{"formula": "RbAgF3", "sg": "Pm-3m", "case": "uniaxially strained by -0.5% along [111]", "measured": "unstrained RbAgF3 (I4/mcm): volume = 16.94 Å³/atom (diffraction)", "xc": "SevenNet-0 (machine-learned potential)", "volume [A^3/atom]": 17.4}
{"formula": "PtAuSn8", "sg": "C222", "xc": "DFT (PBE)", "volume [A^3/atom]": 25.6}
{"formula": "Al (aluminum)", "case": "pressurized to 16 GPa", "measured": "Al (Fm-3m) at ambient pressure: volume = 16.41 Å³/atom (diffraction)", "xc": "SevenNet-l3i5 (machine-learned potential)", "volume [A^3/atom]": 14.3}
{"formula": "SiC (silicon carbide)", "sg": "Imm2", "measured": "SiC (R3m): volume = 10.33 Å³/atom (diffraction)", "xc": "GFN1-xTB (tight binding)", "volume [A^3/atom]": 11.5}
{"formula": "SnGeSi2O8", "sg": "Pmmm", "case": "+1% uniaxial strain along [010]", "xc": "MACE-MPA-0 (machine-learned potential)", "volume [A^3/atom]": 9.6}
{"formula": "cubic perovskite CsHgCl3", "case": "uniaxially strained by +0.75% along [110]", "measured": "unstrained CsHgCl3 (Pm-3m): volume = 32.20 Å³/atom (diffraction)", "xc": "MACE-MPA-0 (machine-learned potential)", "volume [A^3/atom]": 31.7}
{"formula": "body-centered cubic magnesium metal", "measured": "Mg (P63/mmc): volume = 23.79 Å³/atom (diffraction)", "xc": "SevenNet-0 (machine-learned potential)", "volume [A^3/atom]": 22.8}
{"formula": "Ga3AlP2As2", "sg": "Cm", "xc": "r²SCAN+D4", "volume [A^3/atom]": 21.3}
{"formula": "KMgP", "sg": "P4/nmm", "case": "-1.5% biaxial strain in the (110) plane", "xc": "DFT (PBEsol)", "volume [A^3/atom]": 23.9}
{"formula": "ZnGeSi2N4", "sg": "I-4", "xc": "vdW-DF", "volume [A^3/atom]": 12.0}
{"formula": "WC-type tungsten mononitride", "measured": "volume = 10.23 Å³/atom (diffraction)", "xc": "DFT (PBEsol)", "volume [A^3/atom]": 10.1}
{"formula": "VNb2TaO8", "sg": "P2/m", "case": "(100) biaxial strain, ε = -1.5%", "xc": "DFT (PBE)", "volume [A^3/atom]": 11.6}
{"formula": "WPtSe2Te2", "sg": "P3m1", "xc": "rev-vdW-DF2", "volume [A^3/atom]": 24.1}
{"formula": "Sc2Al3BN6", "sg": "Cm", "xc": "DFT (PBE)", "volume [A^3/atom]": 10.9}
{"formula": "MnFePd2", "sg": "Pmmm", "xc": "MACE-MPA-0 (machine-learned potential)", "remark": "not the ground state", "volume [A^3/atom]": 14.5}
{"formula": "La2Y2Sc2O9", "sg": "P3m1", "xc": "MACE-MPA-0 (machine-learned potential)", "volume [A^3/atom]": 13.9}